First-principles data

Compound, Space group, Case, Functional, Theoretical smallest direct gap [eV], measured
CuFrO, Cmcm, -, PBEsol, 0.824, -
K2HgTe2, C2/m, "(010) surface, 10.6 Å film", HISS, 2.785, -
Ag2ThBa2Se5 (1 0 0), C2/m, thickness t = 19.0 Å, HSE03, 1.545, -
Zn2Be2MgS5 (11-20), R3m, thickness t = 5.5 Å, N12-SX, 3.684, -
SnAgYTe3 (0 1 0), P2_1/m, thickness t = 8.5 Å, HISS+SOC, 1.413, -
Zr2N2O (1 0 0), C2/m, thickness t = 15.6 Å, PBEsol, 1.820, -
V2Ca2O7 (1 1 0), C2/m, thickness t = 16.7 Å, HSE06, 4.902, "bulk V2Ca2O7 (P-1): band gap = 2.67 eV (powder, UV-visible absorption edge)"
ZnCd2SSe2 (1 1 0), Cmc2_1, thickness t = 18.6 Å, HISS, 2.097, -
InGa3N2As2, P3m1, "(11-20) surface, 7.2 Å film", HSE03, 1.041, -
AlScN2 (0 0 1), P4/nmm, thickness t = 8.4 Å, r2SCAN+rVV10, 1.186, -
BiScTe3, R3m, "2D form, 2-layer slab", r²SCAN, 0.424, -
AlB2P2As (1 0 0), C2, thickness t = 5.1 Å, HSE06, 0.739, -
SnPbTe2 (11-20), R-3m, thickness t = 9.0 Å, SCAN, 0.850, -
TaScS4, P2/m, "2D form, 1 layer thick", sX-LDA, 0.394, -
Tl2PdCl6, Fm-3m, -, HSE06, 2.277, -
Al2Ga2InN5 (1 1 0), I4mm, thickness t = 8.6 Å, HSE06, 2.257, -